Computed values

Bi2MnTe4 (manganese bismuth telluride) (C2/m, No. 12) / DFT-HSE06 / computed least direct gap: 1.38 eV; vs experiment: Bi2MnTe4 (R-3m): band gap = 0.17 eV (single crystal, 30 K, infrared interband onset)
Cs2RbPO4 (Imm2) / DFT-HSE06 / computed least direct gap: 4.75 eV / computed band gap with spin-orbit coupling: 4.75 eV
BaSrBiNbO6 (P222, No. 16) / DFT-HSE06 / computed least direct gap: 3.39 eV / computed band gap with spin-orbit coupling: 2.94 eV / computed least direct gap with spin-orbit coupling: 2.94 eV
Ca3Fe2W2O12 (R3m) / DFT-HSE06 / computed least direct gap: 3.04 eV / computed band gap with spin-orbit coupling: 2.93 eV